Computed values

## BiTeO3F in P21
a learned potential, harmonic, on a structure that the potential relaxed and DFT didn't results
wavenumber of the lowest-lying q = 0 optical phonon computed with an ML potential (negative for an unstable mode): 62 cm^-1
ω_max(Γ) (MLIP, no LO-TO splitting): 778 cm^-1
lowest phonon frequency at cell-doubling wavevectors from a machine-learning potential (negative if imaginary): 27 cm^-1
phonon ω_max (MLIP): 831 cm^-1
⟨ω_ph⟩ (ML potential): 293 cm^-1
first phononic band gap edge ratio from a machine-learned interatomic potential (upper/lower, 1 when there is no gap): 1.04

## LiScZn6 in Fm-3m
a learned potential, harmonic, on a structure that the potential relaxed and DFT didn't results
wavenumber of the lowest-lying q = 0 optical phonon computed with an ML potential (negative for an unstable mode): 69 cm^-1
ω_max(Γ) (MLIP, no LO-TO splitting): 297 cm^-1
lowest phonon frequency at cell-doubling wavevectors from a machine-learning potential (negative if imaginary): 44 cm^-1
wavenumber of the largest imaginary mode from a machine-learned force field (written as negative, 0 if absent): 0 cm^-1
phonon ω_max (MLIP): 297 cm^-1
⟨ω_ph⟩ (ML potential): 141 cm^-1

## cubic ScP in #225
PET-MAD, harmonic (on a structure that the potential relaxed and DFT didn't) results
wavenumber of the lowest-lying q = 0 optical phonon computed with an ML potential (negative for an unstable mode): 291 cm^-1
ω_max(Γ) (MLIP, no LO-TO splitting): 291 cm^-1
lowest phonon frequency at cell-doubling wavevectors from a machine-learning potential (negative if imaginary): 135 cm^-1
wavenumber of the largest imaginary mode from a machine-learned force field (written as negative, 0 if absent): 0 cm^-1
phonon ω_max (MLIP): 360 cm^-1
⟨ω_ph⟩ (ML potential): 235 cm^-1

## cubic CsMgH3 in #221
a learned potential, harmonic, on a structure that the potential relaxed and DFT didn't results
wavenumber of the lowest-lying q = 0 optical phonon computed with an ML potential (negative for an unstable mode): 173 cm^-1
ω_max(Γ) (MLIP, no LO-TO splitting): 950 cm^-1
lowest phonon frequency at cell-doubling wavevectors from a machine-learning potential (negative if imaginary): 77 cm^-1
wavenumber of the largest imaginary mode from a machine-learned force field (written as negative, 0 if absent): 0 cm^-1
phonon ω_max (MLIP): 1178 cm^-1
⟨ω_ph⟩ (ML potential): 546 cm^-1

## cubic CaSc2O4 in #227
a learned potential, harmonic, on a structure that the potential relaxed and DFT didn't results
wavenumber of the lowest-lying q = 0 optical phonon computed with an ML potential (negative for an unstable mode): 167 cm^-1
ω_max(Γ) (MLIP, no LO-TO splitting): 646 cm^-1
lowest phonon frequency at cell-doubling wavevectors from a machine-learning potential (negative if imaginary): 93 cm^-1
wavenumber of the largest imaginary mode from a machine-learned force field (written as negative, 0 if absent): 0 cm^-1
phonon ω_max (MLIP): 729 cm^-1
⟨ω_ph⟩ (ML potential): 366 cm^-1

## triclinic CuSb5S8 in #2
a learned potential, harmonic, on a structure that the potential relaxed and DFT didn't results
wavenumber of the lowest-lying q = 0 optical phonon computed with an ML potential (negative for an unstable mode): 36 cm^-1
ω_max(Γ) (MLIP, no LO-TO splitting): 346 cm^-1
lowest phonon frequency at cell-doubling wavevectors from a machine-learning potential (negative if imaginary): 19 cm^-1
wavenumber of the largest imaginary mode from a machine-learned force field (written as negative, 0 if absent): 0 cm^-1
phonon ω_max (MLIP): 350 cm^-1
⟨ω_ph⟩ (ML potential): 173 cm^-1

## tetragonal KNa2PO4 in #121, element: Na
PET-MAD, harmonic, on a structure that the potential relaxed and DFT didn't results
wavenumber of the lowest-lying q = 0 optical phonon computed with an ML potential (negative for an unstable mode): 127 cm^-1
ω_max(Γ) (MLIP, no LO-TO splitting): 980 cm^-1
lowest phonon frequency at cell-doubling wavevectors from a machine-learning potential (negative if imaginary): 9 cm^-1
wavenumber of the largest imaginary mode from a machine-learned force field (written as negative, 0 if absent): 0 cm^-1
phonon ω_max (MLIP): 1047 cm^-1
⟨ω_ph⟩ (ML potential): 376 cm^-1

## tetragonal Ti2W5Tc in #123
a learned potential, harmonic, on a structure that the potential relaxed and DFT didn't results
wavenumber of the lowest-lying q = 0 optical phonon computed with an ML potential (negative for an unstable mode): 65 cm^-1
ω_max(Γ) (MLIP, no LO-TO splitting): 311 cm^-1
lowest phonon frequency at cell-doubling wavevectors from a machine-learning potential (negative if imaginary): 24 cm^-1
wavenumber of the largest imaginary mode from a machine-learned force field (written as negative, 0 if absent): 0 cm^-1
phonon ω_max (MLIP): 311 cm^-1
⟨ω_ph⟩ (ML potential): 183 cm^-1

## monoclinic ScBSe3 in #12, element: B
a learned potential, harmonic, on a structure that the potential relaxed and DFT didn't results
wavenumber of the lowest-lying q = 0 optical phonon computed with an ML potential (negative for an unstable mode): 59 cm^-1
ω_max(Γ) (MLIP, no LO-TO splitting): 704 cm^-1
lowest phonon frequency at cell-doubling wavevectors from a machine-learning potential (negative if imaginary): 18 cm^-1
wavenumber of the largest imaginary mode from a machine-learned force field (written as negative, 0 if absent): 0 cm^-1
phonon ω_max (MLIP): 748 cm^-1
⟨ω_ph⟩ (ML potential): 247 cm^-1

## tetragonal TlCaF3 in #129
a learned potential, harmonic, on a structure that the potential relaxed and DFT didn't results
wavenumber of the lowest-lying q = 0 optical phonon computed with an ML potential (negative for an unstable mode): 38 cm^-1
ω_max(Γ) (MLIP, no LO-TO splitting): 419 cm^-1
lowest phonon frequency at cell-doubling wavevectors from a machine-learning potential (negative if imaginary): 19 cm^-1
wavenumber of the largest imaginary mode from a machine-learned force field (written as negative, 0 if absent): 0 cm^-1
phonon ω_max (MLIP): 445 cm^-1
⟨ω_ph⟩ (ML potential): 211 cm^-1

## trigonal NaLiZrF6 in #162, element: Li
a learned potential, harmonic, on a structure that the potential relaxed and DFT didn't results
wavenumber of the lowest-lying q = 0 optical phonon computed with an ML potential (negative for an unstable mode): 94 cm^-1
ω_max(Γ) (MLIP, no LO-TO splitting): 630 cm^-1
lowest phonon frequency at cell-doubling wavevectors from a machine-learning potential (negative if imaginary): 58 cm^-1
wavenumber of the largest imaginary mode from a machine-learned force field (written as negative, 0 if absent): 0 cm^-1
phonon ω_max (MLIP): 640 cm^-1
⟨ω_ph⟩ (ML potential): 279 cm^-1

## tetragonal La2SnSe4 in #122
a learned potential, harmonic, on a structure that the potential relaxed and DFT didn't results
wavenumber of the lowest-lying q = 0 optical phonon computed with an ML potential (negative for an unstable mode): -25 cm^-1
ω_max(Γ) (MLIP, no LO-TO splitting): 178 cm^-1
lowest phonon frequency at cell-doubling wavevectors from a machine-learning potential (negative if imaginary): -21 cm^-1
wavenumber of the largest imaginary mode from a machine-learned force field (written as negative, 0 if absent): -25 cm^-1
phonon ω_max (MLIP): 205 cm^-1

## cubic AuSn2 in #205
a learned potential, harmonic, on a structure that the potential relaxed and DFT didn't results
wavenumber of the lowest-lying q = 0 optical phonon computed with an ML potential (negative for an unstable mode): 33 cm^-1
ω_max(Γ) (MLIP, no LO-TO splitting): 161 cm^-1
lowest phonon frequency at cell-doubling wavevectors from a machine-learning potential (negative if imaginary): 19 cm^-1
wavenumber of the largest imaginary mode from a machine-learned force field (written as negative, 0 if absent): -7 cm^-1
phonon ω_max (MLIP): 161 cm^-1

## γ-ZrH in #131, element: H
a learned potential, harmonic, on a structure that the potential relaxed and DFT didn't results
wavenumber of the lowest-lying q = 0 optical phonon computed with an ML potential (negative for an unstable mode): 150 cm^-1
ω_max(Γ) (MLIP, no LO-TO splitting): 1358 cm^-1
lowest phonon frequency at cell-doubling wavevectors from a machine-learning potential (negative if imaginary): 74 cm^-1
wavenumber of the largest imaginary mode from a machine-learned force field (written as negative, 0 if absent): 0 cm^-1
phonon ω_max (MLIP): 1364 cm^-1
⟨ω_ph⟩ (ML potential): 710 cm^-1

## SrCaTiO4 in I4mm
a learned potential, harmonic, on a structure that the potential relaxed and DFT didn't results
wavenumber of the lowest-lying q = 0 optical phonon computed with an ML potential (negative for an unstable mode): 69 cm^-1
ω_max(Γ) (MLIP, no LO-TO splitting): 630 cm^-1
lowest phonon frequency at cell-doubling wavevectors from a machine-learning potential (negative if imaginary): -93 cm^-1
wavenumber of the largest imaginary mode from a machine-learned force field (written as negative, 0 if absent): -93 cm^-1
phonon ω_max (MLIP): 878 cm^-1

## cubic Rb2AgRhI6 in #225, element: Rb
PET-MAD, harmonic (on a structure that the potential relaxed and DFT didn't) results
wavenumber of the lowest-lying q = 0 optical phonon computed with an ML potential (negative for an unstable mode): -36 cm^-1
ω_max(Γ) (MLIP, no LO-TO splitting): 184 cm^-1
lowest phonon frequency at cell-doubling wavevectors from a machine-learning potential (negative if imaginary): -36 cm^-1
wavenumber of the largest imaginary mode from a machine-learned force field (written as negative, 0 if absent): -36 cm^-1
phonon ω_max (MLIP): 187 cm^-1
octahedral tilt frequency ω_tilt (MLIP, negative if imaginary): -36 cm^-1

## rhombohedral BaAuHTe in #160, element: Ba
a learned potential, harmonic, on a structure that the potential relaxed and DFT didn't results
wavenumber of the lowest-lying q = 0 optical phonon computed with an ML potential (negative for an unstable mode): 61 cm^-1
ω_max(Γ) (MLIP, no LO-TO splitting): 2009 cm^-1
lowest phonon frequency at cell-doubling wavevectors from a machine-learning potential (negative if imaginary): -16 cm^-1
wavenumber of the largest imaginary mode from a machine-learned force field (written as negative, 0 if absent): -16 cm^-1
phonon ω_max (MLIP): 2037 cm^-1

## hexagonal Hf3Zr3TcSb2 in #189, at: A
a learned potential, harmonic, on a structure that the potential relaxed and DFT didn't results
wavenumber of the lowest-lying q = 0 optical phonon computed with an ML potential (negative for an unstable mode): 76 cm^-1
ω_max(Γ) (MLIP, no LO-TO splitting): 200 cm^-1
lowest phonon frequency at cell-doubling wavevectors from a machine-learning potential (negative if imaginary): -18 cm^-1
wavenumber of the largest imaginary mode from a machine-learned force field (written as negative, 0 if absent): -18 cm^-1
phonon ω_max (MLIP): 217 cm^-1
lowest-lying MLIP phonon frequency at q = A (negative for an unstable mode): -18 cm^-1

## rhombohedral K4HCl2 in #166
PET-MAD, harmonic (on a structure that the potential relaxed and DFT didn't) results
wavenumber of the lowest-lying q = 0 optical phonon computed with an ML potential (negative for an unstable mode): 43 cm^-1
ω_max(Γ) (MLIP, no LO-TO splitting): 593 cm^-1
lowest phonon frequency at cell-doubling wavevectors from a machine-learning potential (negative if imaginary): 24 cm^-1
wavenumber of the largest imaginary mode from a machine-learned force field (written as negative, 0 if absent): 0 cm^-1
phonon ω_max (MLIP): 612 cm^-1
⟨ω_ph⟩ (ML potential): 164 cm^-1

## rhombohedral KIO3
a learned potential, harmonic, on a structure that the potential relaxed and DFT didn't results
wavenumber of the lowest-lying q = 0 optical phonon computed with an ML potential (negative for an unstable mode): 88 cm^-1
ω_max(Γ) (MLIP, no LO-TO splitting): 772 cm^-1
lowest phonon frequency at cell-doubling wavevectors from a machine-learning potential (negative if imaginary): -79 cm^-1
wavenumber of the largest imaginary mode from a machine-learned force field (written as negative, 0 if absent): -79 cm^-1
phonon ω_max (MLIP): 841 cm^-1

## rhombohedral (NO2)BrF6 in #148
a learned potential, harmonic, on a structure that the potential relaxed and DFT didn't results
wavenumber of the lowest-lying q = 0 optical phonon computed with an ML potential (negative for an unstable mode): 50 cm^-1
ω_max(Γ) (MLIP, no LO-TO splitting): 2441 cm^-1
lowest phonon frequency at cell-doubling wavevectors from a machine-learning potential (negative if imaginary): -34 cm^-1
wavenumber of the largest imaginary mode from a machine-learned force field (written as negative, 0 if absent): -34 cm^-1
phonon ω_max (MLIP): 2456 cm^-1

## rhombohedral Ni2Po2Br in #166
PET-MAD, harmonic, on a structure that the potential relaxed and DFT didn't results
wavenumber of the lowest-lying q = 0 optical phonon computed with an ML potential (negative for an unstable mode): 45 cm^-1
ω_max(Γ) (MLIP, no LO-TO splitting): 232 cm^-1
lowest phonon frequency at cell-doubling wavevectors from a machine-learning potential (negative if imaginary): -37 cm^-1
wavenumber of the largest imaginary mode from a machine-learned force field (written as negative, 0 if absent): -37 cm^-1
phonon ω_max (MLIP): 244 cm^-1

## tetragonal SrAg2Sn2 in #139, element: Sr
PET-MAD, harmonic (on a structure that the potential relaxed and DFT didn't) results
wavenumber of the lowest-lying q = 0 optical phonon computed with an ML potential (negative for an unstable mode): 11 cm^-1
ω_max(Γ) (MLIP, no LO-TO splitting): 174 cm^-1
lowest phonon frequency at cell-doubling wavevectors from a machine-learning potential (negative if imaginary): 12 cm^-1
phonon ω_max (MLIP): 183 cm^-1

## hexagonal CsRbSn2Bi2 in #187
PET-MAD, harmonic (on a structure that the potential relaxed and DFT didn't) results
wavenumber of the lowest-lying q = 0 optical phonon computed with an ML potential (negative for an unstable mode): 26 cm^-1
ω_max(Γ) (MLIP, no LO-TO splitting): 134 cm^-1
lowest phonon frequency at cell-doubling wavevectors from a machine-learning potential (negative if imaginary): 16 cm^-1
wavenumber of the largest imaginary mode from a machine-learned force field (written as negative, 0 if absent): 0 cm^-1
phonon ω_max (MLIP): 134 cm^-1
⟨ω_ph⟩ (ML potential): 75 cm^-1

## orthorhombic Cs2CN2HCl in #62
a learned potential, harmonic, on a structure that the potential relaxed and DFT didn't results
wavenumber of the lowest-lying q = 0 optical phonon computed with an ML potential (negative for an unstable mode): 7 cm^-1
ω_max(Γ) (MLIP, no LO-TO splitting): 3445 cm^-1
lowest phonon frequency at cell-doubling wavevectors from a machine-learning potential (negative if imaginary): 8 cm^-1
wavenumber of the largest imaginary mode from a machine-learned force field (written as negative, 0 if absent): 0 cm^-1
phonon ω_max (MLIP): 3446 cm^-1
⟨ω_ph⟩ (ML potential): 515 cm^-1

## orthorhombic LiBF4 in #62
a learned potential, harmonic, on a structure that the potential relaxed and DFT didn't results
wavenumber of the lowest-lying q = 0 optical phonon computed with an ML potential (negative for an unstable mode): -111 cm^-1
ω_max(Γ) (MLIP, no LO-TO splitting): 1183 cm^-1
lowest phonon frequency at cell-doubling wavevectors from a machine-learning potential (negative if imaginary): -109 cm^-1
wavenumber of the largest imaginary mode from a machine-learned force field (written as negative, 0 if absent): -111 cm^-1
phonon ω_max (MLIP): 1216 cm^-1

## tetragonal LaNiCuGe2 in #119
PET-MAD, harmonic (on a structure that the potential relaxed and DFT didn't) results
wavenumber of the lowest-lying q = 0 optical phonon computed with an ML potential (negative for an unstable mode): 52 cm^-1
ω_max(Γ) (MLIP, no LO-TO splitting): 222 cm^-1
lowest phonon frequency at cell-doubling wavevectors from a machine-learning potential (negative if imaginary): 42 cm^-1
wavenumber of the largest imaginary mode from a machine-learned force field (written as negative, 0 if absent): 0 cm^-1
phonon ω_max (MLIP): 222 cm^-1
⟨ω_ph⟩ (ML potential): 141 cm^-1

## AgBr in P63/mmc, element: Ag
a learned potential, harmonic, on a structure that the potential relaxed and DFT didn't results
wavenumber of the lowest-lying q = 0 optical phonon computed with an ML potential (negative for an unstable mode): 56 cm^-1
ω_max(Γ) (MLIP, no LO-TO splitting): 136 cm^-1
lowest phonon frequency at cell-doubling wavevectors from a machine-learning potential (negative if imaginary): 26 cm^-1
wavenumber of the largest imaginary mode from a machine-learned force field (written as negative, 0 if absent): 0 cm^-1
phonon ω_max (MLIP): 143 cm^-1
⟨ω_ph⟩ (ML potential): 79 cm^-1
measured: AgBr (Fm-3m): highest zone-centre phonon 85 cm⁻¹ (25 K, far-infrared reflection)

## rhombohedral KAsF6 in #148
a learned potential, harmonic, on a structure that the potential relaxed and DFT didn't results
wavenumber of the lowest-lying q = 0 optical phonon computed with an ML potential (negative for an unstable mode): 60 cm^-1
ω_max(Γ) (MLIP, no LO-TO splitting): 721 cm^-1
lowest phonon frequency at cell-doubling wavevectors from a machine-learning potential (negative if imaginary): -22 cm^-1
wavenumber of the largest imaginary mode from a machine-learned force field (written as negative, 0 if absent): -22 cm^-1
phonon ω_max (MLIP): 774 cm^-1

## Bi2O2BrCl3 in Cm
PET-MAD, harmonic (on a structure that the potential relaxed and DFT didn't) results
wavenumber of the lowest-lying q = 0 optical phonon computed with an ML potential (negative for an unstable mode): 31 cm^-1
ω_max(Γ) (MLIP, no LO-TO splitting): 485 cm^-1
lowest phonon frequency at cell-doubling wavevectors from a machine-learning potential (negative if imaginary): 11 cm^-1
wavenumber of the largest imaginary mode from a machine-learned force field (written as negative, 0 if absent): 0 cm^-1
phonon ω_max (MLIP): 501 cm^-1
⟨ω_ph⟩ (ML potential): 184 cm^-1

## tetragonal CaCd2Ge2 in #139, element: Ca
PET-MAD, harmonic, on a structure that the potential relaxed and DFT didn't results
wavenumber of the lowest-lying q = 0 optical phonon computed with an ML potential (negative for an unstable mode): 38 cm^-1
ω_max(Γ) (MLIP, no LO-TO splitting): 239 cm^-1
lowest phonon frequency at cell-doubling wavevectors from a machine-learning potential (negative if imaginary): 21 cm^-1
wavenumber of the largest imaginary mode from a machine-learned force field (written as negative, 0 if absent): 0 cm^-1
phonon ω_max (MLIP): 239 cm^-1
⟨ω_ph⟩ (ML potential): 111 cm^-1

## IrAl2 in Fm-3m
a learned potential, harmonic, on a structure that the potential relaxed and DFT didn't results
wavenumber of the lowest-lying q = 0 optical phonon computed with an ML potential (negative for an unstable mode): 246 cm^-1
ω_max(Γ) (MLIP, no LO-TO splitting): 330 cm^-1
lowest phonon frequency at cell-doubling wavevectors from a machine-learning potential (negative if imaginary): 61 cm^-1
wavenumber of the largest imaginary mode from a machine-learned force field (written as negative, 0 if absent): 0 cm^-1
phonon ω_max (MLIP): 359 cm^-1
⟨ω_ph⟩ (ML potential): 217 cm^-1